NaBaIrH6 in F-43m, Ru substituting for Ir, 1 in 4 | r2SCAN | cell length a 7.795 Å | average distance from the impurity site to the 6 nearest atoms 1.712 Å | relative change in mean atomic volume 0.399 %
LaAgCu2F8 in C2, Au substituting for Cu (site 2 of 2), 1 in 4 | PBEsol (remark: doubtful) | cell length a 8.054 Å | b-axis lattice constant 10.19 Å | cell parameter along the c axis 5.688 Å | average distance from the impurity site to the 4 nearest atoms 2.083 Å
BaRuV2O8 in P-3m1 | r2SCAN | cell length a 5.509 Å | cell parameter along the c axis 7.143 Å | mass density 4.141 g/cm3 | avg. NN distance rNN 1.811 Å | smallest interatomic separation 1.648 Å
PdAl2 in Pnma, orthorhombic | r2SCAN | cell length a 5.284 Å | b-axis lattice constant 4.190 Å | cell parameter along the c axis 8.086 Å
Pd2Si in P31m | r2SCAN | cell length a 6.471 Å | cell parameter along the c axis 3.500 Å
anti-K2NiF4-type Ca4Bi2O | r2SCAN | cell length a 4.734 Å | cell parameter along the c axis 16.52 Å [experimental value: a = 4.719 Å]
Ba3CaMg in Cmcm, orthorhombic | r2SCAN | cell length a 6.443 Å | b-axis lattice constant 25.02 Å | cell parameter along the c axis 6.414 Å | mass density 3.061 g/cm3 | avg. NN distance rNN 3.932 Å | smallest interatomic separation 3.911 Å
Zn5S2Se3 in Cm, monoclinic, Ga dopant on a Zn site (site 3 of 3), substitution level 1/15 | r2SCAN | cell length a 6.827 Å | b-axis lattice constant 19.82 Å | cell parameter along the c axis 3.935 Å | average distance from the impurity site to the 4 nearest atoms 2.543 Å | relative change in mean atomic volume 1.575 %
W4MoGe5Si5 in P1, triclinic, Al dopant on a Ge site (next to 2 Ge, 3 Si and 5 W), substitution level 1/10 | r2SCAN | cell length a 4.612 Å | b-axis lattice constant 6.530 Å | cell parameter along the c axis 7.996 Å | average distance from the impurity site to the 10 nearest atoms 2.664 Å | relative change in mean atomic volume -0.122 %
SnW2MoS8 in P-6m2, hexagonal, As dopant on a S site (site 2 of 4), substitution level 1/24 | r2SCAN+D3(BJ) | cell length a 3.280 Å | cell parameter along the c axis 24.38 Å | average distance from the impurity site to the 3 nearest atoms 2.543 Å | relative change in mean atomic volume -0.438 %
Te in P212121, Sb substituting for Te (site 2 of 4), 1 in 32 | r2SCAN | cell length a 7.558 Å | b-axis lattice constant 8.554 Å | cell parameter along the c axis 9.601 Å | average distance from the impurity site to the 3 nearest atoms 2.966 Å | relative change in mean atomic volume -1.349 %
delafossite silver indium oxide, Fe dopant on an In site, Fe doping level: 14.3% | r2SCAN | cell length a 3.231 Å | cell parameter along the c axis 18.90 Å | average distance from the impurity site to the 6 nearest atoms 1.960 Å | relative change in mean atomic volume -3.864 %
Pt5Zn2Al in Pbam, Pd substituting for Pt (next to 1 Al, 7 Pt and 4 Zn), 1 in 20 | r2SCAN | cell length a 5.412 Å | b-axis lattice constant 10.63 Å | cell parameter along the c axis 4.029 Å | average distance from the impurity site to the 12 nearest atoms 2.757 Å | relative change in mean atomic volume -0.117 %
Sc3NiAu2 in P-3m1, trigonal, Pt dopant on an Au site (site 3 of 3), Pt doping level: 25% | r2SCAN | cell length a 4.649 Å | cell parameter along the c axis 11.52 Å | average distance from the impurity site to the 14 nearest atoms 3.028 Å | relative change in mean atomic volume -1.581 %
TlCu2InCl6 in R-3, rhombohedral, Ti dopant on an In site, substitution level 1/4 | r2SCAN | cell length a 6.661 Å | cell parameter along the c axis 21.33 Å | average distance from the impurity site to the 6 nearest atoms 2.448 Å | relative change in mean atomic volume -1.396 %
MoSi2 in Pnma, As substituting for Si (10-fold site), 1 in 16 | r2SCAN | cell length a 6.094 Å | b-axis lattice constant 3.341 Å | cell parameter along the c axis 8.373 Å | average distance from the impurity site to the 10 nearest atoms 2.707 Å | relative change in mean atomic volume 0.916 %
Cu2Te (cuprous telluride) in C2/m, monoclinic | r2SCAN+D3(BJ) | cell length a 7.777 Å | b-axis lattice constant 3.892 Å | cell parameter along the c axis 7.393 Å
Mo2Ga2C in P63/mmc, hexagonal, Al dopant on a Ga site, substitution level 1/16 | r2SCAN | cell length a 3.038 Å | cell parameter along the c axis 18.04 Å | average distance from the impurity site to the 10 nearest atoms 2.889 Å | relative change in mean atomic volume -0.063 %
HfTi2GeO8 in Cmmm, orthorhombic | r2SCAN | cell length a 6.485 Å | b-axis lattice constant 6.543 Å | cell parameter along the c axis 6.028 Å | mass density 6.165 g/cm3 | avg. NN distance rNN 1.941 Å | mean interatomic distance between germanium and its 6 nearest neighbouring atoms 1.912 Å
Pd2Zn3 in R-3m, rhombohedral, Ga dopant on a Zn site (next to 6 Pd and 8 Zn), substitution level 1/21 | r2SCAN | cell length a 4.204 Å | cell parameter along the c axis 13.79 Å | average distance from the impurity site to the 14 nearest atoms 2.812 Å | relative change in mean atomic volume 0.150 %
Cu2In2S3Te in C2, monoclinic, Pb dopant on a Cu site, substitution level 1/8 | r2SCAN | cell length a 13.02 Å | b-axis lattice constant 5.778 Å | cell parameter along the c axis 5.770 Å | average distance from the impurity site to the 4 nearest atoms 2.896 Å | relative change in mean atomic volume 4.311 %
Ba2Ga3Sn5 in P-4m2, tetragonal | r2SCAN | cell length a 5.244 Å | cell parameter along the c axis 10.52 Å
Cd3PCl3 in Pm, monoclinic | r2SCAN | cell length a 6.956 Å | b-axis lattice constant 4.381 Å | cell parameter along the c axis 6.994 Å
TiWGe2Si2 in F222, orthorhombic | r2SCAN | cell length a 4.740 Å | b-axis lattice constant 8.555 Å | cell parameter along the c axis 8.634 Å | mass density 8.216 g/cm3 | avg. NN distance rNN 2.539 Å | mean interatomic distance between tungsten and its 10 nearest neighbouring atoms 2.718 Å